Crystal & Space group & Case & Method & Remark & Volume [Å³ per atom] & experiment \\
\hline
NpCo2 & Fd-3m & - & PBEsol & doubtful: the run may have ended in a false, metastable or unconverged electronic or spin state & 12.7 & volume 14.56 Å³/atom (diffraction) \\
RbCuScF6 & P312 & - & r2SCAN & - & 17.1 & - \\
Li2C2N2TeSe & P3m1 & - & MACE-MPA-0 (machine-learned potential) & - & 25.7 & - \\
C6H2F4O2 & P21/c & at 3 GPa & HSE06+D3 & - & 9.3 & - \\
Mn2Co2Al7 & C2/m & -1% biaxial strain in the (001) plane & MACE-MPA-0 (machine-learned potential) & - & 13.3 & - \\
NbCdI4 & C2/m & - & LDA & - & 31.3 & - \\
MoNi4 & I4/m & - & r2SCAN & - & 11.3 & volume 11.66 Å³/atom (diffraction) \\
LaCoH5 & Immm & at 2 GPa & r2SCAN & - & 8.6 & - \\
fluorite-type nickel disilicide & - & - & SevenNet-l3i5 (machine-learned potential) & - & 13.4 & volume 13.17 Å³/atom (diffraction) \\
LaNiO3 & R-3c & +3% biaxial strain in the (0001) plane & r2SCAN & - & 11.5 & unstrained LaNiO3 (R-3c): volume 11.25 Å³/atom (diffraction) \\
Sn4Se5S3 & Pm & - & rVV10 & - & 25.9 & - \\
Ca2GeO4 & P21/c & - & PBEsol & - & 13.0 & Ca2GeO4 (Pnma): volume 14.46 Å³/atom (295 K, diffraction) \\
stannous oxide & Pmn21 & - & rev-vdW-DF2 & - & 19.0 & SnO (P4/nmm): volume 17.48 Å³/atom (diffraction) \\
BaSrCaPbSe4 & P-1 & P-1 order & r2SCAN & - & 30.8 & - \\
Rh7Ni5 & Pmm2 & - & PBEsol & - & 12.4 & - \\
tetracobalt nitride & Pm-3m & at 16 GPa & r2SCAN & - & 9.6 & - \\
MgLa2CrO6 & R-3 & +1.6% biaxial strain in the (0001) plane & MACE-MPA-0 (machine-learned potential) & - & 12.4 & - \\
NbMoRuNi & F-43m & - & PET-OMat-S (machine-learned potential) & - & 14.7 & - \\
Fe4RhPd2Ni & P4/mmm & - & AM05 & - & 12.4 & - \\
C12H10CuN12 & P-1 & +0.75% biaxial strain in the (001) plane & r2SCAN+D3(BJ) & - & 10.5 & unstrained C12H10CuN12 (P-1): volume 10.92 Å³/atom (293 K, diffraction) \\
Ca3Cd2As4 & C2/m & - & SOGGA & - & 23.0 & - \\
CoNiInSb & Pmma & -3% biaxial strain in the (100) plane & MACE-MPA-0 (machine-learned potential) & - & 17.1 & - \\
BeCu2HfTe4 & I-4 & - & PBEsol & - & 26.3 & - \\
Sr6AgIn & I4/mmm & +1.5% uniaxial strain along [110] & MACE-MPA-0 (machine-learned potential) & - & 43.9 & - \\
HfZrN2 & R-3m & - & r2SCAN & - & 11.8 & - \\
CsCl-type lithium bromide & - & - & LDA & - & 19.9 & LiBr (Fm-3m): volume 20.81 Å³/atom (diffraction) \\
AgCNSe & Pnnm & +1.2% biaxial strain in the (010) plane & PBEsol & - & 22.3 & - \\
Ti2Sb2TeSe & Imm2 & at 1.5 GPa & PBEsol & - & 21.1 & - \\
Hf4SnS9Se & P3m1 & at 6 GPa & HSE06+D3 & - & 20.1 & - \\
NbSi2C3 & P3m1 & - & SevenNet-0 (machine-learned potential) & - & 11.7 & - \\
ScRhIn5 & P4/mmm & +0.5% uniaxial strain along [100] & PET-MAD-S 1.6 (machine-learned potential) & - & 21.9 & - \\
beta-molybdenum monoboride & Cmcm & -0.8% uniaxial strain along [010] & r2SCAN+D3(BJ)-ATM & - & 10.2 & unstrained MoB (I41/amd): volume 10.23 Å³/atom (diffraction) \\